{"compound": "β-SiC", "observed": "smallest direct gap = 5.8 eV (3C, X5v-X1c critical point transition, assigned with band calculation, reflectivity)", "method": "HSE06 hybrid DFT", "theoretical lowest direct bandgap [eV]": 5.722}
{"compound": "InTe", "space_group": "P-6m2, No. 187", "observed": "InTe (I4/mcm): thermal conductivity = 1 W/(m K) (300 K), thermal conductivity = 1.2 W/(m K) (single crystal, along c, 300 K, less the electrons' part, PPMS thermal transport option)", "method": "PET-OMAD-S+D3(BJ) (machine-learned potential)", "mean phonon thermal conductivity κph at a temperature of 300 K [W m-1 K-1]": 2.778, "lattice contribution to the thermal conductivity normal to the c axis at 300 K [W m-1 K-1]": 3.439, "κL,c(300 K) [W m-1 K-1]": 1.455, "lattice thermal conductivity (κxx + κyy + κzz)/3 at 300 K with one isotope per element [W m-1 K-1]": 2.804}
{"compound": "TeS2", "space_group": "C2, No. 5", "system": "+1.2% biaxial strain in the (100) plane", "method": "PET-OMAD-S+D3(BJ) (machine-learned potential)", "remark": "doubtful: it relaxed to a cell whose proportions differ from the given one's by over 8%", "mean atomic volume [Å³/atom]": 22.4}
{"compound": "InSbS3", "space_group": "C2/m, No. 12", "system": "-0.5% biaxial strain in the (100) plane", "method": "DFT-LDA", "theoretical band gap [eV]": 0.98}
{"compound": "NbPt4", "space_group": "I4/m, No. 87", "method": "HISS", "bulk elastic modulus [GPa]": 283}
{"compound": "CsSnSb", "space_group": "P3m1, No. 156", "method": "PET-MAD-S 1.6 (machine-learned potential)", "mean atomic volume [Å³/atom]": 41.7}
{"compound": "Pb3CdSn2Se6", "space_group": "Amm2, No. 38", "method": "rSCAN", "electronic density of states near the Fermi level (within about 0.4 eV) [states/eV per atom]": 0.036}
{"compound": "LaTaO4", "space_group": "P2/c, No. 13", "method": "optB88-vdW", "theoretical lowest direct bandgap [eV]": 4.202}
{"compound": "Al4BSb5", "space_group": "R3m", "method": "SevenNet-0 (machine-learned potential)", "G_VRH [GPa]": 16.44, "Hill Young's modulus EH [GPa]": 44.50, "single-crystal elastic constant C11 [GPa]": 70.74, "single-crystal elastic constant C12 [GPa]": 37.26, "single-crystal elastic constant C13 [GPa]": 37.99, "single-crystal elastic constant C33 [GPa]": 91.01}
{"compound": "Cd3Pt4Zn", "space_group": "I4/mmm, No. 139", "method": "r²SCAN+SOC", "mean atomic volume [Å³/atom]": 16.3}
{"compound": "Mo2WSe6", "space_group": "Cm, No. 8", "system": "at 1.5 GPa", "method": "PET-OMat-S+D3(BJ) (machine-learned potential)", "remark": "without LO-TO splitting", "highest optical phonon frequency at Γ [cm^-1]": 337}
{"compound": "TiNbAgAl5", "space_group": "P4/mmm, No. 123", "system": "on the lattice of TiNbCuAl5", "method": "DFT-LDA", "theoretical band gap [eV]": 0.00}
{"compound": "Mg3Ir2RhGa3", "space_group": "P-62m, No. 189", "method": "DFT (PBEsol)", "formation energy from the elements [eV/atom]": -0.46}
{"compound": "TaSiC2", "space_group": "R3m, No. 160", "method": "HSE06 hybrid DFT", "electronic density of states near the Fermi level (within about 0.2 eV) [states/eV per atom]": 0.286, "⟨vF⟩ [10⁵ m/s]": 4.612}
{"compound": "LuZrN2", "space_group": "R-3m, No. 166", "method": "rev-vdW-DF2", "electronic density of states near the Fermi level (within about 0.2 eV) [states/eV per atom]": 0.237, "⟨vF⟩ [10⁵ m/s]": 8.243}
{"compound": "Cu2InAlSeS3", "space_group": "P1, No. 1", "method": "r2SCAN meta-GGA", "remark": "without LO-TO splitting", "highest optical phonon frequency at Γ [cm^-1]": 422}